First-principles data

GGA-PBEsol run on MnP-type nickel monosilicide in Pnma, orthorhombic, -2% [001] uniaxial strain finished: density of states within about 0.2 eV of the Fermi level = 0.266 states/eV per atom
LDA run on NbPt2S2Te4 in P3m1, -1% biaxial strain in the (0001) plane finished: density of states within about 0.2 eV of the Fermi level = 0.558 states/eV per atom
GGA-PBEsol run on Al2 Cu1 Rh1 in P4/mmm, tetragonal finished: density of states within about 0.2 eV of the Fermi level = 0.296 states/eV per atom, mean Fermi velocity = 7.136 10⁵ m/s, shear modulus (Hill average) = 70.46 GPa, Young's modulus (Hill average) = 184.9 GPa, elastic constant C11 = 223.4 GPa, elastic constant C12 = 131.5 GPa
r²SCAN run on F2 Nb1 Te1 in P4/mmm, tetragonal, +1.2% equibiaxial strain in (001) finished: density of states within about 0.2 eV of the Fermi level = 0.620 states/eV per atom, mean Fermi velocity = 4.312 10⁵ m/s, energy relative to the unstrained cell = 4.044 meV/atom, mean in-plane stress, positive in tension = 2.641 GPa
LDA run on Al1 Li2 Sb1 Zn2 in R3m, rhombohedral, -1% [0001] uniaxial strain finished: density of states within about 0.2 eV of the Fermi level = 0.259 states/eV per atom, energy relative to the unstrained cell = 0.409 meV/atom, uniaxial stress, positive in tension = -0.717 GPa
GGA-PBE run on CoNiSi4 in R-3m, -1.5% uniaxial strain along [0001] finished: density of states within about 0.2 eV of the Fermi level = 0.177 states/eV per atom
RPBE run on Hf2 La1 Na1 Te6 in Amm2, orthorhombic finished: density of states within about 0.2 eV of the Fermi level = 0.130 states/eV per atom
GFN1-xTB (tight binding) run on Nb1 S2 Se2 W1 in P3m1, trigonal finished: density of states within about 0.2 eV of the Fermi level = 0.769 states/eV per atom
r²SCAN run on CrB-type calcium monosilicide finished: density of states within about 0.2 eV of the Fermi level = 0.380 states/eV per atom
GGA-PBE run on α-titanium finished: density of states within about 0.2 eV of the Fermi level = 1.106 states/eV per atom, mean Fermi velocity = 2.684 10⁵ m/s, shear modulus (Hill average) = 44.94 GPa, Young's modulus (Hill average) = 119.0 GPa, elastic constant C11 = 172.6 GPa, elastic constant C12 = 87.10 GPa; vs experiment: shear modulus = 44 GPa (alpha, hcp, commercially pure), Young's modulus = 110 GPa (hcp), C11 = 162.4 GPa (single crystal, 300 K), C12 = 92 GPa (α, hexagonal close-packed, single crystal, 298 K, adiabatic)
rev-vdW-DF2 run on Se2 Te2 Ti1 W1 in P-6m2, hexagonal finished: density of states within about 0.2 eV of the Fermi level = 0.458 states/eV per atom
GGA-PBE run on rock salt silicon carbide in Fm-3m, cubic finished: density of states within about 0.2 eV of the Fermi level = 0.159 states/eV per atom, mean Fermi velocity = 5.020 10⁵ m/s, shear modulus (Hill average) = 197.6 GPa, Young's modulus (Hill average) = 467.4 GPa, energy relative to the R-3m structure = 416.4 meV/atom, Poisson's ratio (Hill average) = 0.183; vs experiment: SiC (phase not stated): shear modulus = 179 GPa (ceramic, 293 K, sintered), Young's modulus = 420 GPa (ceramic), Poisson's ratio = 0.14 (ceramic grade SiC-2)
PBE+SOC run on InNaO in P4/mmm, +1.5% biaxial strain in the (001) plane, other dimensions held finished: density of states within about 0.2 eV of the Fermi level = 0.221 states/eV per atom, mean Fermi velocity = 5.079 10⁵ m/s
revTPSS run on Fe2 Ir1 Ni5 in I4/mmm, tetragonal finished: density of states within about 0.2 eV of the Fermi level = 0.749 states/eV per atom, spin polarisation near the Fermi level = -36.81 %, largest spin moment on one atom = 2.967 μB
revPBE run on RuPd2Ni3Si3 in Amm2, -1.5% biaxial strain in the (001) plane finished: density of states within about 0.2 eV of the Fermi level = 0.483 states/eV per atom, energy relative to the unstrained cell = 4.560 meV/atom, mean in-plane stress, positive in tension = -3.883 GPa
GGA-PBE run on Ag1 B2 C2 Li1 in P-3m1, trigonal finished: density of states within about 0.2 eV of the Fermi level = 0.038 states/eV per atom
GGA-PBE run on AlB2-type vanadium diboride, under biaxial strain of -3% in the (0001) plane, other dimensions fixed finished: density of states within about 0.2 eV of the Fermi level = 0.405 states/eV per atom, mean Fermi velocity = 4.999 10⁵ m/s, energy relative to the unstrained cell = 37.98 meV/atom, mean in-plane stress, positive in tension = -27.41 GPa
revTPSS run on TaN in P-62m, -2% biaxial strain in the (0001) plane finished: density of states within about 0.2 eV of the Fermi level = 0.092 states/eV per atom, energy relative to the unstrained cell = 20.00 meV/atom, mean in-plane stress, positive in tension = -14.29 GPa
SCAN run on A15 trichromium silicide finished: density of states within about 0.2 eV of the Fermi level = 0.682 states/eV per atom
GGA-PBEsol run on Pt1 Ru9 in P-6m2, hexagonal, -1% equibiaxial strain in (10-10) finished: density of states within about 0.2 eV of the Fermi level = 0.837 states/eV per atom, energy relative to the unstrained cell = 5.883 meV/atom, mean in-plane stress, positive in tension = -7.098 GPa
GGA-PBEsol run on Ni1 Pt1 Si2 in Pmn2_1, orthorhombic, under biaxial strain of +4.5% in the (010) plane, other dimensions fixed finished: density of states within about 0.2 eV of the Fermi level = 0.368 states/eV per atom, energy relative to the unstrained cell = 59.58 meV/atom, mean in-plane stress, positive in tension = 14.10 GPa
PBE+SOC run on CuZr in Pm-3m finished: density of states within about 0.2 eV of the Fermi level = 1.388 states/eV per atom, mean Fermi velocity = 2.962 10⁵ m/s
GGA-PBEsol run on TiVHg in I4mm, on the lattice of ScVHg (remark: doubtful: the cells may be in different spin or electronic states, so their differences needn't come from the stated change) finished: density of states within about 0.2 eV of the Fermi level = 1.401 states/eV per atom, mean Fermi velocity = 1.922 10⁵ m/s
GGA-PBEsol run on ordered W0.25Mo0.75N in P-6m2, hexagonal, shear strain of +1.2% between the [11-20] and [1-100] directions finished: density of states within about 0.2 eV of the Fermi level = 0.360 states/eV per atom, energy relative to the unstrained cell = 0.975 meV/atom, shear stress = 2.630 GPa
GGA-PBE run on Nb1 O4 Ru1 in Cmmm, orthorhombic finished: density of states within about 0.2 eV of the Fermi level = 0.554 states/eV per atom, spin polarisation near the Fermi level = -46.47 %, largest spin moment on one atom = 0.646 μB
GGA-PBEsol run on Si4 Ti3 V1 in Pmmm, orthorhombic finished: density of states within about 0.2 eV of the Fermi level = 0.629 states/eV per atom
GGA-PBEsol run on C1 Hf2 Mo2 N1 in Cmmm, orthorhombic, +1% equibiaxial strain in (010) finished: density of states within about 0.2 eV of the Fermi level = 0.622 states/eV per atom, energy relative to the unstrained cell = 4.020 meV/atom, mean in-plane stress, positive in tension = 4.589 GPa
GGA-PBEsol run on MoPt2-type VNi2 finished: density of states within about 0.2 eV of the Fermi level = 0.849 states/eV per atom, mean Fermi velocity = 3.530 10⁵ m/s
GGA-PBEsol run on IrCuAl2 in P4/mmm finished: density of states within about 0.2 eV of the Fermi level = 0.267 states/eV per atom, mean Fermi velocity = 7.149 10⁵ m/s
GGA-PBEsol run on Al4 Ca1 Si4 Sr1 in P2/m, monoclinic, under biaxial strain of -3% in the (001) plane, other dimensions fixed (remark: doubtful) finished: density of states within about 0.2 eV of the Fermi level = 0.113 states/eV per atom
GGA-PBEsol run on Hf1 Si4 W1 in Amm2, orthorhombic finished: density of states within about 0.2 eV of the Fermi level = 0.447 states/eV per atom
rSCAN run on LaRe2SiC in Cmcm finished: density of states within about 0.2 eV of the Fermi level = 0.464 states/eV per atom